HSE03 run on GaZn2CuY4 (R-3m), (11-20)-oriented surface, 7.4 Å thick film finished: density of electronic states g(E) within roughly 0.2 eV on either side of the Fermi level = 0.743 states/eV per atom
MACE-MPA-0+D3(BJ) (machine-learned potential) run on CdInSbS (R3m) finished: c44 = 12.69 GPa, polycrystalline Poisson's ratio ν (Hill average) = 0.366, polycrystalline longitudinal sound velocity = 3.541 km s⁻¹, transverse acoustic velocity vT in polycrystalline form = 1.626 km s⁻¹, elastic Debye temperature θD = 175.6 K
r2SCAN-L run on SnSeO5 (C2/c) finished: median optical transition energy = 8.911 eV
HISS run on HfSSe (C2/m), sheet, 1 layer finished: E_vac − E_VBM = 6.76 eV
LDA run on Ni4Pd, (110) film, slab thickness ca. 9 Å, Miller indices {100} referred to the underlying cubic lattice finished: net magnetization = 0.61 μB per atom
EAM (force field) run on TaPd3 (Pmmn), (100) surface, 9.1 Å film finished: surface formation energy = 1.41 J m⁻²
HSE06 run on hexagonal lanthana, Se_O center (4-fold site), substituted fraction x = 1/27 finished: theoretical largest eigenvalue gap in the neighborhood of the Fermi level = 4.487 eV, theoretical ε(lowest unoccupied) − ε(highest occupied) = 4.487 eV; vs experiment: undoped La2O3 (P-3m1): band gap = 5.5 eV
mTASK run on LiCl2 (P-1), neutral Cl vacancy (1-fold site), 24-atom cell finished: theoretical largest eigenvalue gap in the neighborhood of the Fermi level = 6.426 eV, theoretical ε(lowest unoccupied) − ε(highest occupied) = 2.090 eV
HSE06 run on GaZnAg (I4mm), (110)-oriented surface, 12.2 Å thick film finished: theoretical VBM–CBM gap = 0.00 eV
PBEsol run on Rh3ZrGe2 (P6_3/mmc) finished: V/N = 15.0 Å^3/atom
r2SCAN run on Ca2FeN2 (C2/m), (001) surface, 11.2 Å film (remark: not the ground state) finished: electron affinity = 1.35 eV
r2SCAN+rVV10 run on Zn3Cu2Ni (P-3m1), neutral V_Zn center (next to 5 Cu and 3 Ni), simulation box of 36 atoms finished: density of electronic states g(E) within roughly 0.4 eV on either side of the Fermi level = 0.355 states/eV per atom
PBEsol run on AgCaSr (I4mm), (100)-oriented surface, 3.8 Å thick film finished: theoretical VBM–CBM gap = 0.00 eV
HSE03 run on Sn2Cu9Mg (C2/m), neutral V_Cu center (site 3 of 3), simulation box of 36 atoms finished: density of electronic states g(E) within roughly 0.4 eV on either side of the Fermi level = 0.289 states/eV per atom
r2SCAN run on Au3BaSi (I4mm), (100)-oriented surface, 9.3 Å thick film finished: density of electronic states g(E) within roughly 0.2 eV on either side of the Fermi level = 0.497 states/eV per atom
optB88-vdW run on In5Ir (I4/mcm), (100)-oriented surface, 3.5 Å thick film finished: density of electronic states g(E) within roughly 0.2 eV on either side of the Fermi level = 0.497 states/eV per atom
LDA run on AuAg4Al (Cmmm) finished: theoretical VBM–CBM gap = 0.00 eV
PBEsol run on AgRhMg4 (P4/mmm), Li_Ag center, substituted fraction x = 1/4 (remark: doubtful) finished: substitution energy = 0.33 eV
r2SCAN+D3(BJ) run on 4H-NbSe2 (P-6m2), Zr substituting for Nb (site 3 of 3), 1 in 12 finished: density of electronic states g(E) within roughly 0.4 eV on either side of the Fermi level = 0.698 states/eV per atom
HSE06 run on WPdNi6 (P4/mmm) finished: density of electronic states g(E) within roughly 0.4 eV on either side of the Fermi level = 0.382 states/eV per atom
HSE06+D3(BJ) run on Bi5SbSe2Te7 (P1), I_Se center (next to 6 Bi), substituted fraction x = 1/4 (remark: doubtful) finished: substitution energy = 0.44 eV
PBEsol run on ditungsten trinitride (Cm), Sn_W center (site 1 of 3), substituted fraction x = 1/12 finished: substitution energy = 7.55 eV
r2SCAN run on shcherbinaite (vanadium(V) oxide) (remark: doubtful) finished: unit-cell edge length c = 4.373 Å; vs experiment: c = 4.33 Å (12 K, X-ray powder diffraction, on the paper's own axes)
HLE17 run on AgAuZr2 (I4/mmm), Cd_Ag center, substituted fraction x = 1/8 finished: density of electronic states g(E) within roughly 0.4 eV on either side of the Fermi level = 1.027 states/eV per atom
PBEsol+SOC run on β-USi2 (P6/mmm) finished: density of electronic states g(E) within roughly 0.2 eV on either side of the Fermi level = 1.797 states/eV per atom, maximum site-projected spin moment = 0.917 Bohr magnetons, largest single-atom μ_orb (magnitude) = 1.343 Bohr magnetons
PET-OMat-S (machine-learned potential) run on Y8InSe4 (I4/m) finished: c44 = 33.57 GPa, polycrystalline Poisson's ratio ν (Hill average) = 0.302, polycrystalline longitudinal sound velocity = 4.144 km s⁻¹, transverse acoustic velocity vT in polycrystalline form = 2.205 km s⁻¹, elastic Debye temperature θD = 242.9 K
LDA run on tetragonal diplatinum silicide, Sb_Pt center, 25% Sb substitution finished: density of electronic states g(E) within roughly 0.4 eV on either side of the Fermi level = 0.406 states/eV per atom
vdW-DF3-opt1 run on Cu3BiS4 (I-42m), neutral Bi vacancy, 32-atom cell, from the pure elements (remark: doubtful: it includes the strain energy of another functional's geometry) finished: defect formation enthalpy ΔHf = 2.55 eV
HSE12s run on AuSb (Fm-3m), (110)-oriented surface, 8.0 Å thick film (remark: doubtful) finished: density of electronic states g(E) within roughly 0.2 eV on either side of the Fermi level = 0.405 states/eV per atom
PBEsol run on Al2Ga4As3P3 (C2) finished: B0 = 78 GPa
PBEsol run on CsSrCl3 (P4/mbm) finished: B0 = 23 GPa
DD-PBE0 run on MgZnV2O6 (Amm2) finished: theoretical VBM–CBM gap = 4.48 eV